Calculated properties

Task: estimate the HSE06@PBE result for zinc-blende GaP (F-43m) (at 2 GPa).
Answer: computed smallest direct gap 2.996 eV
When GaP (F-43m) at ambient pressure is measured, the smallest direct gap is 2.78 eV (E0 end point of the alloy series).

Q: What does MS2 give for zinc-blende CdTe (F-43m)?
A: The volume is 34.2 Å³ per atom.
Measurements on it find a volume of 34.01 Å³/atom (diffraction).

Q: What does PBE give for A15 SnZr₃ (remark: doubtful: it includes the strain energy of another functional's geometry)?
A: The energy of formation is -0.36 eV per atom.

Task: estimate the PET-MAD-S 1.6 (machine-learned potential) result for zinc-blende aluminum phosphide.
Answer: volume 20.5 Å³ per atom

Q: What does PET-MAD-S 1.6 (machine-learned potential) give for γ-titanium aluminide (P4/mmm) (biaxial ε∥ = -1.5%, (001) plane)?
A: The lowest optical phonon at the zone centre (negative if imaginary) is 290.1 cm⁻¹.

Q: What does r2SCAN give for LaAlGe (I41md) (+1.2% biaxial strain in the (001) plane)?
A: The energy relative to the unstrained cell is 2.757 meV/atom and the mean in-plane stress, positive in tension is 1.483 GPa.

Q: What does PET-OMat-S (machine-learned potential) give for L12 Cu₃Pt (+1.2% strain applied along the [001] axis)?
A: The volume is 12.9 Å³ per atom.

Q: What does HSE06@PBE give for BN (boron nitride) (F-43m)?
A: The computed band gap is 5.86 eV.
Experiment gives BN (F-43m) a band gap of 6.2 eV (zinc blende, soft x-ray emission spectroscopy).

Q: What does PBE give for Ag3In (Pmm2)?
A: The density of states within about 0.2 eV of the Fermi level is 0.286 states/eV per atom.

Q: What does GW (G₀W₀@PBEsol) give for half-Heusler FeTaSb?
A: The computed smallest direct gap is 1.167 eV.

Q: What does PBEsol give for ferroselite (iron diselenide) (-2% strain applied along the [001] axis)?
A: The lattice constant a is 4.764 Å, the lattice constant b is 5.705 Å, the lattice constant c is 3.478 Å, the density is 7.510 g/cm³, the mean distance to the nearest neighbour is 2.330 Å and the shortest distance from Se to its first shell of neighbours is 2.330 Å.
In the lab, FeSe2 (oP6, Pnnm) shows a = 4.8 Å (on the paper's own axes). In the lab, unstrained FeSe2 (Pnnm) shows a density of 7.134 g/cm³ (300 K).

Q: What does PBEsol give for ordered Mg₀.₅Zn₀.₅O (R3m) (biaxial ε∥ = +0.75%, (0001) plane)?
A: The transverse speed of sound in a polycrystal is 3.182 km/s and the elastic Debye temperature is 466.0 K.

Q: What does PBEsol give for B11 CuTi (under an applied pressure of 6 GPa)?
A: The volume is 13.3 Å³ per atom.
Experimentally, CuTi (P4/nmm) at ambient pressure has a volume of 14.22 Å³/atom (diffraction).

Task: estimate the PET-OMat-S (machine-learned potential) result for wurtzite boron arsenide (P6₃mc).
Answer: volume 14.0 Å³ per atom
In experiments on BAs (F-43m), the volume is 13.63 Å³/atom (diffraction).

Q: What does PET-MAD-S 1.6 (machine-learned potential) give for zinc-blende indium phosphide (F-43m)?
A: The volume is 25.7 Å³ per atom.
Experiment gives InP (F-43m) a volume of 25.03 Å³/atom (diffraction).

Task: estimate the PBEsol result for calcite CaCO3 (R-3c) (-1.5% uniaxial strain along [0001]).
Answer: lattice constant a 5.027 Å, lattice constant c 16.60 Å, density 2.744 g/cm³, mean distance to the nearest neighbour 1.505 Å, shortest distance from O to its first shell of neighbours 1.294 Å and longest distance from O to its first shell of neighbours 1.294 Å
When unstrained CaCO3 (R-3c) is measured, a = 4.99, c = 17.061 Å (diffraction) and the density is 2.7 g/cm³ (298 K).